Simulation summary

Task: estimate the r2SCAN meta-GGA result for a random fcc Cu0.917Zn0.083 alloy.
Answer: lattice constant a 3.592 Å, mean Cu-Cu bond length 2.538 Å, mean Cu-Zn bond length 2.551 Å and mean Zn-Zn bond length 2.618 Å

Task: estimate the r2SCAN meta-GGA result for Hf3As2 in Pnma (axes b < c < a).
Answer: lattice constant a 10.499 Å, lattice constant b 3.669 Å and lattice constant c 10.052 Å

Task: estimate the DFT (PBEsol) result for LaNi2Si in R-3m.
Answer: lattice constant a (hexagonal axes) 3.971 Å and lattice constant c (hexagonal axes) 14.879 Å

Q: What does HSE06 hybrid DFT give for polar orthorhombic (Pca21) Hf0.5Zr0.5O2 with Zn on 9.38% of the cation sites and compensating vacancies on 4.69% of the O sites (stress-free, one quasi-random Zr15Hf14Zn3O61 cell) (remark: not checked against measurements)?
A: The lattice constant a is 5.214 Å, the lattice constant b is 5.050 Å and the lattice constant c is 5.084 Å.

Q: What does DFT (PBEsol) give for perovskite-phase SrTiO₃ with Ba occupying 3 of the Sr sites in 4 formula units (lowest arrangement found, (110) film clamped to the lattice of SrRuO3, space group Pmm2, pseudocubic axes a ≤ b) (remark: not checked against measurements; for one orientation of the dopants)?
A: The lattice constant a is 3.956 Å, the lattice constant b is 3.956 Å, the lattice constant c is 3.900 Å, the volume per formula unit is 61.02 Å³, the mean bond angle at the anions that join octahedra is 173.8 degrees and the largest deviation of a cell angle from 90° is 1.6 degrees.

Q: What does DFT-LDA give for SrHfO₃ perovskite with 2 H_i and 1 V_Sr per 8 f.u. (lowest arrangement found, stress-free, space group Pm, pseudocubic axes a ≤ b ≤ c) (remark: not checked against measurements)?
A: The lattice constant a is 4.003 Å, the lattice constant b is 4.049 Å, the lattice constant c is 4.056 Å, the volume per formula unit is 65.73 Å³, the mean bond angle at the anions that join octahedra is 155.0 degrees and the largest deviation of a cell angle from 90° is 0.3 degrees.

Q: What does r2SCAN meta-GGA give for wurtzite-type AlN with magnesium substituted on 12.5% and germanium on 12.5% of the cation sites (stress-free, one quasi-random Al36Mg6Ge6N48 cell) (remark: not checked against measurements)?
A: The lattice constant a is 3.141 Å and the lattice constant c is 5.034 Å.

Task: estimate the r2SCAN meta-GGA result for Ga₄Nb₅ in P6₃/mcm, hexagonal.
Answer: lattice constant a 7.958 Å and lattice constant c 5.438 Å
Measurements on Ga4Nb5 (P63/mcm) find a = 7.962, c = 5.441 Å (diffraction).

Q: What does r²SCAN+rVV10 give for polar orthorhombic (Pca21) ZrO2 with La on 6.25% of the cation sites and compensating vacancies on 1.56% of the O sites ((001) film at -2% biaxial strain, one quasi-random Zr30La2O63 cell) (remark: not checked against measurements)?
A: The lattice constant a is 5.194 Å, the lattice constant b is 4.985 Å and the lattice constant c is 5.200 Å.

Task: estimate the r²SCAN+rVV10 result for perovskite SrTiO3 with 1 Mg for Ti and 2 Ta for Ti in 4 formula units (lowest arrangement found, stress-free, space group P-1, pseudocubic axes a ≤ b ≤ c) (remark: not checked against measurements; its symmetry isn't settled).
Answer: lattice constant a 3.943 Å, lattice constant b 3.948 Å, lattice constant c 3.988 Å, volume per formula unit 62.07 Å³ and mean bond angle at the anions that join octahedra 169.1 degrees

Task: estimate the HSE06 hybrid DFT result for wurtzite Ga0.75Sc0.25N with In on 2.08% of the cation sites (stress-free, one quasi-random Ga35Sc12InN48 cell) (remark: not checked against measurements).
Answer: lattice constant a 3.279 Å and lattice constant c 5.215 Å

Task: estimate the DFT-LDA result for the perovskite compound CaHfO₃ ((001) film at 0% biaxial strain, space group P21/m, pseudocubic axes a ≤ b) (remark: not checked against measurements; functionals give different space groups).
Answer: lattice constant a 3.938 Å, lattice constant b 3.938 Å, lattice constant c 3.942 Å, volume per formula unit 61.07 Å³, mean bond angle at the anions that join octahedra 144.9 degrees and largest deviation of a cell angle from 90° 2.0 degrees

Task: estimate the DFT (PBEsol) result for rock-salt-structured MgO with Mg-site Be substitution (1 in 16 f.u.) ((001) film clamped to the lattice of VN, space group Cm, pseudocubic axes a ≤ b) (remark: not checked against measurements).
Answer: lattice constant a 4.074 Å, lattice constant b 4.074 Å, lattice constant c 4.280 Å, volume per formula unit 17.76 Å³ and largest deviation of a cell angle from 90° 0.2 degrees

Task: estimate the r2SCAN meta-GGA result for HfI₃ in P6₃/mcm, hexagonal (remark: without dispersion, so weakly bound layers or chains may lie too far apart).
Answer: lattice constant a 7.600 Å and lattice constant c 6.474 Å
Measurements on it find a = 7.225, c = 6.59 Å (powder).

Task: estimate the r2SCAN meta-GGA result for Mg,O-codoped wurtzite Al₀.₇₅Sc₀.₂₅N with 2.08% of the cation sites occupied by Mg and 2.08% of the anion sites by O (stress-free, one quasi-random Al35Sc12MgN47O cell) (remark: not checked against measurements).
Answer: lattice constant a 3.225 Å and lattice constant c 5.019 Å

Task: estimate the r2SCAN meta-GGA result for PtTaTe₅ in Cmcm, orthorhombic (axes a < b < c) (remark: without dispersion, so weakly bound layers or chains may lie too far apart).
Answer: lattice constant a 3.779 Å, lattice constant b 14.132 Å and lattice constant c 15.547 Å